Computed values

crystal & space group & case & observed & theory & remark & result \\
\hline
RhSi & P21/c & -1.5% biaxial strain in the (001) plane & RhSi (P21/c): a = 4.589, b = 4.573, c = 5.524 Å (powder, on the paper's own axes); unstrained RhSi (B20, P213): density 8.5 g/cm³ (X-ray density) & GGA-PBE & - & a-axis length 4.538 Å; lattice parameter b 4.527 Å; length of lattice vector c 5.674 Å; ρ 8.174 g/cm^3; ⟨d$_{NN}$⟩ 2.411 Å; shortest center-to-vertex distance in the Rh coordination polyhedron 2.411 Å \\
FeNi$_{3}$Si$_{2}$ & No. 164 & external pressure of 12 GPa & - & MACE-MPA-0 (machine-learned potential) & - & V/N 10.3 Å³ per atom \\
orthorhombic GeSe & - & under biaxial strain of -2% in the (100) plane & - & LDA & - & strain energy E$_{s}$ 6.167 meV per atom; average in-plane normal stress (+ tensile, − compressive) -2.330 GPa \\
YAl$_{3}$In$_{2}$N$_{6}$ & No. 156 & - & - & r²SCAN & - & harmonic mean of the directional hole effective masses 0.677 mₑ \\
tetragonal BaO2 & I4/mmm & - & density 5.43 g/cm³ (tetragonal), a = 5.351 Å (tetragonal) & r²SCAN & - & ρ 5.651 g/cm^3; ⟨d$_{NN}$⟩ 1.889 Å; a-axis length 3.809 Å; average distance from the Ba site to its 10 nearest neighbors 2.773 Å \\
Cs$_{3}$RbF$_{4}$ & No. 65 & +0.75% axial strain in the [100] direction & - & GGA-PBE & - & V/N 27.5 Å³ per atom \\
CsYF$_{4}$ & No. 166 & - & - & GGA-PBE & doubtful: it includes the strain energy of another functional's geometry & heat of formation -3.66 eV atom⁻¹ \\
Ir$_{11}$Ni & No. 187 & uniaxial strain ∥ [1-100]: +2.4%, transverse dimensions constant & - & GGA-PBE & - & ⟨d$_{NN}$⟩ 2.704 Å; shortest center-to-vertex distance in the Ir coordination polyhedron 2.612 Å; maximum first-shell bond length around iridium 2.785 Å \\
wurtzite SiGe & No. 186 & +2.4% axial strain in the [11-20] direction & - & BLYP & - & lowest optical phonon frequency at Γ (imaginary shown as negative) 74.59 1/cm \\
WS$_{2}$ & No. 122 & - & WS2 (C7, P63/mmc): density 7.5 g/cm³ & GGA-PBEsol & - & ρ 6.503 g/cm^3; ⟨d$_{NN}$⟩ 2.261 Å; a-axis length 5.183 Å; length of lattice vector c 9.428 Å; average distance from the W site to its 4 nearest neighbors 2.261 Å \\
InGa$_{2}$P$_{3}$ & No. 119 & - & - & PBE0@PBE & - & calculated minimum direct energy gap 2.631 eV \\
In4TeSeS2 & P3m1 & - & - & PET-OMat-S+D3(BJ) (machine-learned potential) & - & lowest optical phonon frequency at Γ (imaginary shown as negative) 13.49 1/cm \\
HfTi$_{3}$Si$_{2}$Ge$_{2}$ & No. 6 & - & - & PET-OMAD-S (machine-learned potential) & without LO-TO splitting & highest-frequency Γ mode without LO–TO splitting 435 1/cm \\
ZrTa$_{2}$C$_{3}$ & No. 164 & uniaxial strain ∥ [0001]: +2.4%, transverse dimensions constant & - & optB88-vdW & - & DOS within ~0.2 eV of E$_{F}$ 0.308 states/eV per atom \\
SnGeSeTe & No. 25 & - & - & LDA & - & V/N 26.9 Å³ per atom \\
TiSe$_{2}$ & No. 194 & external pressure of 2 GPa & TiSe2 (1T, normal (undistorted) phase, P-3m1) at ambient pressure: band gap 0.08 eV (single crystal, ARPES) & GFN1-xTB (tight binding) & - & calculated bandgap energy 0.00 eV \\
rocksalt CaTe & - & - & - & r²SCAN & - & calculated minimum direct energy gap 3.078 eV \\
ScBP$_{2}$ & No. 8 & - & - & LDA & - & DOS within ~0.4 eV of E$_{F}$ 0.232 states/eV per atom \\
CuGe2 & Fmmm & - & - & PET-OMat-S (machine-learned potential) & - & V/N 16.3 Å³ per atom \\
CdZnTe$_{2}$ & No. 156 & - & - & Stillinger-Weber (force field) & - & V/N 31.0 Å³ per atom \\
HfMoP$_{2}$ & No. 44 & - & - & LDA (VWN) & - & calculated bandgap energy 0.00 eV \\
Zn$_{4}$S$_{3}$Se & No. 156 & +1% axial strain in the [0001] direction & - & LDA & - & harmonic mean of the directional hole effective masses 0.354 mₑ; strain energy E$_{s}$ 0.567 meV per atom; uniaxial stress σ (positive in tension) 1.262 GPa \\
HgMg$_{3}$S$_{2}$Se$_{2}$ & No. 35 & - & - & AM05 & without LO-TO splitting & highest-frequency Γ mode without LO–TO splitting 327 1/cm \\
LaLuGeI$_{2}$ & - & 2D sheet & - & GGA-PBE & - & heat of formation -1.28 eV atom⁻¹ \\